Calculated properties

When Pd3In (space group Pm-3m) (-0.75% biaxial strain parallel to (111)) is calculated with r²SCAN (remark: without LO-TO splitting), the highest optical phonon frequency at Γ is 202 cm⁻¹.
Measurements on unstrained ZnS (F-43m) find a highest zone-centre phonon of 277 cm⁻¹ (Raman scattering at room temperature). When ZnS (space group P3m1) (biaxially strained by -1.5% in the (10-10) plane, cell otherwise fixed) is calculated with PET-OMAD-S+D3(BJ) (machine-learned potential) (remark: without LO-TO splitting), the highest optical phonon frequency at Γ is 369 cm⁻¹.